CdZnS2 (P3m1)
functional: DFT-LDA
remark: doubtful
mean high-frequency relative permittivity: 6.429

zincblende magnesium telluride
functional: revPBE+D3(BJ)
atomic volume: 32.3 A^3/atom
experiment: MgTe (P63mc): volume 33.00 Å³/atom (diffraction)

MoW2O9 (Cmmm)
functional: PW91
enthalpy of formation: -2.20 eV/atom

Cu3AgPt (R3m), (11-20) in-plane biaxial strain of +2.4%
functional: LDA (VWN)
density of electronic states g(E) within roughly 0.2 eV on either side of the Fermi level: 0.343 states/eV per atom

Mo4S7Se (Pm), +0.75% axial strain in the [010] direction
functional: GFN1-xTB (tight binding)
remark: doubtful: it relaxed to a cell whose proportions differ from the given one's by over 8%
energy relative to the unstrained structure: 0.436 meV atom⁻¹
longitudinal stress in uniaxial tension (+) or compression (−): 0.995 GPa

Fe (Im-3m), +1.6% biaxial strain in the (001) plane
functional: WC
total magnetic moment per atom: 2.04 μ_B/atom
experiment: unstrained Fe (bcc, Im-3m): saturation moment per atom 2.219 μB

Ca4PBiO (I4mm), (100) in-plane biaxial strain of +1%
functional: GGA-PBE
energy relative to the unstrained structure: 1.546 meV atom⁻¹
direction-averaged in-plane stress σ_ip (positive for tension): 0.978 GPa

Au4Pt (Im-3m)
functional: GGA-PBEsol
remark: doubtful
density of electronic states g(E) within roughly 0.2 eV on either side of the Fermi level: 0.460 states/eV per atom

Al5In (P2/m), +2.4% axial strain in the [001] direction
functional: PET-MAD-S 1.6 (machine-learned potential)
atomic volume: 17.7 A^3/atom

NbW2RuO8 (Cmmm)
functional: GGA-PBEsol
lattice constant a: 6.858 Å
b: 6.908 Å
unit-cell parameter c: 5.587 Å
calculated density: 8.654 g/cm^3
nearest-neighbor distance averaged over all atoms: 1.974 Å
shortest center-to-vertex distance in the Ru coordination polyhedron: 1.945 Å

LiCs5Te3 (P-62m), under an applied pressure of 2 GPa
functional: PET-OMAD-S (machine-learned potential)
atomic volume: 41.4 A^3/atom

MnKCsF4 (I4mm)
functional: PBEsol+U
average electron effective mass: 0.47 m₀

AgIn2Sr (P4/mmm), +1.5% axial strain in the [100] direction
functional: GGA-PBEsol
density of electronic states g(E) within roughly 0.2 eV on either side of the Fermi level: 0.373 states/eV per atom
average band velocity magnitude at E_F: 6.728 10⁵ m/s
longitudinal stress in uniaxial tension (+) or compression (−): 0.793 GPa

silicon dioxide (C2221)
functional: DFT-LDA
wavenumber of the lowest-lying optical phonon at the Brillouin zone centre (negative if imaginary): 51.64 cm⁻¹
mean high-frequency relative permittivity: 2.252
directionally averaged long-wavelength refractive index: 1.500
experiment: SiO2 (quartz, P3121): refractive index 1.544 (optical frequencies); SiO2 (α-quartz, P3121): electronic permittivity 2.4

Lu2AgTl (Fm-3m), at 4.5 GPa
functional: optB88-vdW
computed E_g: 0.00 eV

In5Y3N8 (Cmm2), (001) in-plane biaxial strain of -2.4%
functional: HSE06@PBE
computed E_g (direct): 2.357 eV

anatase-type SnO2 (I41/amd), -3% biaxial strain in the (100) plane
functional: GW (G0W0@PBE)
computed E_g: 3.64 eV
experiment: unstrained SnO2 (phase not stated): band gap 3.6 eV (macroscopic bulk)

Pt3AlAgO8 (R3m), (0001) in-plane biaxial strain of +2%
functional: GGA-PBEsol
ε_⊥ (normal to the (0001) plane): -2.143 %

AlInO3 (R3m)
functional: PBE+D3(BJ)
atomic volume: 11.1 A^3/atom

Ba2PCl (R-3m), (10-10) in-plane biaxial strain of +3%
functional: SevenNet-l3i5 (machine-learned potential)
energy relative to the unstrained structure: 9.828 meV atom⁻¹
direction-averaged in-plane stress σ_ip (positive for tension): 1.331 GPa

CdAlInO4 (R3m), at the lattice parameters of InAlZnO4
functional: HSE
computed E_g: 2.91 eV

tetragonal calcium acetylide
functional: GGA-PBE
remark: without LO-TO splitting
highest phonon wavenumber at q = 0 (without LO–TO splitting): 1861 cm⁻¹
experiment: highest zone-centre phonon 1858 cm⁻¹ (Raman)

PbSnAsBi (R3m)
functional: revPBE
density of electronic states g(E) within roughly 0.2 eV on either side of the Fermi level: 0.464 states/eV per atom
average band velocity magnitude at E_F: 6.841 10⁵ m/s

HgMgTe2 (R3m)
functional: SevenNet-l3i5 (machine-learned potential)
enthalpy of formation: -0.52 eV/atom